Simulation summary

| Crystal | Symmetry | System | Method | Result | observed |
|---|---|---|---|---|---|
| silinaite (NaLiSi2O5·2H2O) | - | - | r2SCAN | ω_max 3644 cm-1; highest zone-center longitudinal optical phonon frequency 3644 cm-1; average phonon frequency 793 cm-1; Debye temperature from the mean phonon frequency 1520 K; largest phonon band gap 1809 cm-1; zero-point energy (ZPE) 147.4 meV atom⁻¹ | - |
| Sn2Cd2As3P | C2, monoclinic | at 300 K | r²SCAN+rVV10 | phononic part of the thermal conductivity for heat flow along the crystallographic a axis 8.7 W/m-K; κL along b 8.2 W/m-K; LTC along the c-axis 7.9 W/m-K | - |
| TiAl3-type Pd3Ta | - | - | r2SCAN | heat of formation -0.48 eV atom⁻¹ | formation enthalpy = -144.4 kJ/mol (direct synthesis calorimetry at 1473 K) |
| CuEuSF | P4/nmm, tetragonal | - | r2SCAN | computed direct gap Eg^dir 0.42 eV | - |
| Co2B | I4/mcm, tetragonal | - | r2SCAN | zero-point volume expansion 0.74 % of volume; volume V at T = 300 K 8.71 Å³ per atom; crystal density (300 K) 8.18 g/cc; static bulk modulus B0 277 GPa; bulk modulus (0 K) 269 GPa; bulk modulus (300 K) 264 GPa | volume = 8.85 Å³/atom (diffraction), density = 8100 kg/m³ |
| In2CuAsTe2 | I-4m2, tetragonal | - | r²SCAN+rVV10 | volume per atom 29.3 Å³ per atom | - |
| VAgTeO6 | P-31c, trigonal | holes | HSE06 with spin–orbit coupling | highest power factor normalised by the relaxation time at 300 K 14 ×10¹⁰ W/(m K² s); highest power factor normalised by the relaxation time at 600 K 26 ×10¹⁰ W/(m K² s); highest power factor normalised by the relaxation time at 900 K 31 ×10¹⁰ W/(m K² s) | - |
| TlSmSe2 | R-3m | - | HSE06 | intrinsic Seebeck coefficient at 900 K 359 uV/K | - |